DFT results

formula & symmetry & system & method & remark & result & experiment \\
\hline
Zr3GeO8 & I-42m & Mn substituting for Zr (8-fold site), 1 in 6 & DD-PBE0 & doubtful & calculated widest gap in the density of states around E_F 1.850 eV & - \\
Rb₂I₂Cl₁₁F & Cm, #8 & far pair & r²SCAN & doubtful: the cells may differ in a second way, such as a distortion that only some of them made, so their differences needn't come from the stated change & calculated widest gap in the density of states around E_F 2.441 eV; calculated highest occupied to lowest unoccupied eigenvalue gap 2.441 eV & - \\
wolframite-type MgMoO₄ & P2/c, #13 & - & TPSSh & - & calculated widest gap in the density of states around E_F 3.447 eV; calculated highest occupied to lowest unoccupied eigenvalue gap 3.447 eV & MgMoO4 (C2/m): band gap = 4.97 eV (single crystal, optical absorption edge) \\
Cs₃H₂F & I4/mmm, #139 & substitutional S on the F site, 1 in 5 & HSE06 & - & calculated widest gap in the density of states around E_F 3.205 eV; calculated highest occupied to lowest unoccupied eigenvalue gap 0.472 eV; M_tot per cell 1 μB; maximum atom-resolved spin moment 0.470 μB & - \\
Cd₂ZnSeTe₂ & Cm, #8 & substitutional Br on the Se site, 1 in 6 & HSE06 & - & calculated widest gap in the density of states around E_F 1.654 eV; calculated highest occupied to lowest unoccupied eigenvalue gap 0.000 eV & - \\
Mg₂CdZnO₄ & Pm, #6 & - & r²SCAN & - & calculated widest gap in the density of states around E_F 1.674 eV; calculated highest occupied to lowest unoccupied eigenvalue gap 1.674 eV & - \\
CdZnSSe & R3m, #160 & neutral missing S atom (site 3 of 4), 48-atom cell & B3LYP & - & calculated widest gap in the density of states around E_F 1.909 eV; calculated highest occupied to lowest unoccupied eigenvalue gap 1.909 eV & Cd0.5Zn0.5S0.5Se0.5 (wurtzite, P63mc): band gap = 2.45 eV (film, 300 K, optical transmission) \\
NaLaTi₂O₆ & R3, #146 & neutral missing Ti atom (site 2 of 2), 40-atom cell & PBEsol & - & calculated widest gap in the density of states around E_F 2.080 eV; calculated highest occupied to lowest unoccupied eigenvalue gap 0.000 eV & - \\
Cu₂InGaTe₄ & I4̄2m, #121 & - & r²SCAN & - & calculated widest gap in the density of states around E_F 0.279 eV; calculated highest occupied to lowest unoccupied eigenvalue gap 0.279 eV & Cu2InGaTe4 (alloy, I-42d): band gap = 1.27 eV (film, optical absorption) \\
Cs₄Sb₂O₅ & Cm, #8 & neutral missing Sb atom (site 2 of 2), 44-atom cell & TM & - & calculated widest gap in the density of states around E_F 1.401 eV; calculated highest occupied to lowest unoccupied eigenvalue gap 0.000 eV & - \\
Nb2AgF12 & - & Br substituting for F (site 3 of 6) in a sheet, 1 in 24 & HSE03+SOC & - & calculated widest gap in the density of states around E_F 3.455 eV; calculated highest occupied to lowest unoccupied eigenvalue gap 1.105 eV & - \\
ScAl5N6 & P31m & - & HSE06 & - & calculated widest gap in the density of states around E_F 5.246 eV; calculated highest occupied to lowest unoccupied eigenvalue gap 5.246 eV & - \\
Hg₃S₂Se & Cm, #8 & substitutional Ga on the Hg site (next to 3 S and 1 Se), 1 in 18 & HSE06 & - & calculated widest gap in the density of states around E_F 0.209 eV; calculated highest occupied to lowest unoccupied eigenvalue gap 0.000 eV & - \\
monoclinic InNbO₄ & - & - & DD-r2SCANH & - & calculated widest gap in the density of states around E_F 5.626 eV; calculated highest occupied to lowest unoccupied eigenvalue gap 5.626 eV & - \\
pyrite-type PdN₂ & - & substitutional Ag on the Pd site, 1 in 8 & N12 & doubtful: the k-points may have missed a band edge, or a crossing of bands & calculated widest gap in the density of states around E_F 0.342 eV & - \\
Cu₂BiInSe₄ & I4̄2m, #121 & - & r2SCAN+D3(BJ) & - & calculated widest gap in the density of states around E_F 0.842 eV; calculated highest occupied to lowest unoccupied eigenvalue gap 0.842 eV & - \\
Bi₅SbTe₉ & P3m1, #156 & substitutional Sn on the Bi site (site 4 of 5), 1 in 15 & HSE06+D3(BJ) & - & calculated widest gap in the density of states around E_F 0.479 eV; calculated highest occupied to lowest unoccupied eigenvalue gap 0.000 eV & - \\
MgHfTi₂O₇ & C2, #5 & neutral missing O atom (site 3 of 4), 33-atom cell & GW (G0W0 from PBEsol) & - & calculated widest gap in the density of states around E_F 2.941 eV; calculated highest occupied to lowest unoccupied eigenvalue gap 2.862 eV & - \\
cubic perovskite TlMnCl₃ & - & substitutional Cu on the Mn site, 1 in 6 & HSE06 & - & calculated widest gap in the density of states around E_F 2.691 eV; calculated highest occupied to lowest unoccupied eigenvalue gap 0.825 eV; M_tot per cell 4 μB; maximum atom-resolved spin moment 4.543 μB & - \\
Ca₄IrO₆ & R3̄c, #167 & substitutional Nb on the Ir site, 1 in 4 & B1WC & doubtful: the cells may be in different spin or electronic states, so their differences needn't come from the stated change & calculated widest gap in the density of states around E_F 2.219 eV & - \\
Ga₃AlP₄ & I2₁2₁2₁, #24 & - & HSEsol+SOC & - & calculated widest gap in the density of states around E_F 2.144 eV; calculated highest occupied to lowest unoccupied eigenvalue gap 2.144 eV & - \\
beta-cristobalite SiO2 & I-42d & Ir substituting for Si, 25% Ir & rMGGAC & doubtful & calculated widest gap in the density of states around E_F 1.888 eV & undoped SiO2 (phase not stated): band gap = 8.95 eV \\
GaAl₄N₅ & Cm, #8 & neutral missing Al atom (site 3 of 4), 50-atom cell & GW (G0W0 from r2SCAN) & - & calculated widest gap in the density of states around E_F 2.196 eV; calculated highest occupied to lowest unoccupied eigenvalue gap 1.664 eV & - \\
CsNa₂CuO₂ & I4/mmm, #139 & neutral missing Cu atom, 30-atom cell & r²SCAN & - & calculated widest gap in the density of states around E_F 2.277 eV; calculated highest occupied to lowest unoccupied eigenvalue gap 0.000 eV & - \\
Lu₄Hf₃O₁₂ & P1̄, #2 & substitutional Se on the O site (site 6 of 6), 1 in 24 & r2SCAN0 & - & calculated widest gap in the density of states around E_F 5.593 eV; calculated highest occupied to lowest unoccupied eigenvalue gap 5.593 eV & - \\
MgCN₂ & R3̄m, #166 & substitutional Sb on the C site, 1 in 8 & HSEsol & - & calculated widest gap in the density of states around E_F 1.280 eV; calculated highest occupied to lowest unoccupied eigenvalue gap 1.280 eV; M_tot per cell 1 μB; maximum atom-resolved spin moment 0.230 μB & - \\
HgO & P3₂21, #154 & substitutional Co on the Hg site, 16.7% Co & HSE06 & - & calculated widest gap in the density of states around E_F 1.575 eV; calculated highest occupied to lowest unoccupied eigenvalue gap 1.575 eV; M_tot per cell 3 μB; maximum atom-resolved spin moment 2.696 μB & undoped HgO (Pnma): band gap = 2.2 eV \\
kesterite Cu₂ZnSnSe₄ & - & - & HSE06 & doubtful & calculated widest gap in the density of states around E_F 0.795 eV & band gap = 1.0 eV (tetragonal) \\
BaCdS2 & Pnma & neutral S vacancy (6-fold site), 32-atom cell & DD-PBE0 & - & calculated widest gap in the density of states around E_F 2.213 eV; calculated highest occupied to lowest unoccupied eigenvalue gap 2.213 eV & - \\
PbFCl-type ZrOS & - & neutral missing Zr atom, 24-atom cell & MS-B86bl & doubtful: the moment doesn't fit the electron count, so bands are partly filled on this k-mesh & calculated widest gap in the density of states around E_F 1.678 eV; calculated highest occupied to lowest unoccupied eigenvalue gap 0.000 eV & - \\
La₂Zr₂O₇ & Fd3̄m, #227 & substitutional Gd on the La site, 1 in 8 & DD-r2SCANH & - & calculated widest gap in the density of states around E_F 6.244 eV; calculated highest occupied to lowest unoccupied eigenvalue gap 6.244 eV; M_tot per cell 7 μB; maximum atom-resolved spin moment 6.943 μB & - \\
Sn₂OF₂ & C2/m, #12 & neutral missing O atom, 30-atom cell & rVV10 & - & calculated widest gap in the density of states around E_F 1.300 eV; calculated highest occupied to lowest unoccupied eigenvalue gap 1.300 eV & - \\